DFT results

Crystal	Symmetry	System	Functional	Calculated minimum vertical band gap [eV]	measured
rhombohedral YTlO3	R32	-	GGA-PBEsol	1.214	-
monoclinic SiS2	P21/c	(100) in-plane biaxial strain of +1.5%, no out-of-plane cell relaxation	PBEsol+D3(BJ)	3.069	-
tetragonal rutile SnO2	-	-	PBE0	3.084	band gap = 3.5 eV (rutile)
Ba2SnTiO6	Pmm2	at 3 GPa	HSE03	3.761	-
Zn6S3SeTe2	P3m1	+1.6% biaxial strain in the (0001) plane	HSE06@PBE	1.297	-
orthorhombic TiGeO4	Cmmm	-	SCAN	1.694	-
trigonal Mo2S2SeTe	P3m1	+2% [0001] uniaxial strain	PBE0@PBE	1.777	-
monoclinic BaSi2O5	C2/m	-	GGA-PBEsol	3.986	-
rhombohedral MgCdHf2O6	R3	shear strain of +3.38% between the [0001] and [11-20] directions	PBE0@PBE	6.133	-
B20 FeSi	-	(111) in-plane biaxial strain of +2%, no out-of-plane cell relaxation	PBE0	2.291	unstrained FeSi (P213): smallest direct gap = 0.08 eV (single crystal, 4.2 K, infrared reflectivity and THz spectroscopy)
orthorhombic Rb2NiTe2	Immm	under uniaxial strain of +2% in the [010] direction, other dimensions fixed	AM05	0.413	-
BiSbCl6	-	freestanding sheet	GGA-PBE	2.946	-
orthorhombic Ga3Al3P5As	Pmm2	-1% [100] uniaxial strain	LDA	1.334	-
tetragonal Cd5S2Se2Te	I-4m2	-	r2SCANh	1.486	-
rhombohedral Cs6OI4	R-3c	-	HSE06@PBE	3.555	-
monoclinic W2Se3Te	P21/m	-	HSEsol	1.493	-